First-principles data

formula & symmetry & functional & predicted energy of the 5d–4f luminescence of Ce³⁺ [eV] \\
\hline
CaZn(SO4)2 & No. 12 & an estimate of Ce³⁺'s light (r²SCAN+U ΔSCF and a learned potential's force constants, scaled to measurement) & 3.90 \\
N-wollastonite (YSiO2N) & No. 15 & an estimate of Ce³⁺'s light (r²SCAN+U ΔSCF and a learned potential's force constants, scaled to measurement) & 3.13 \\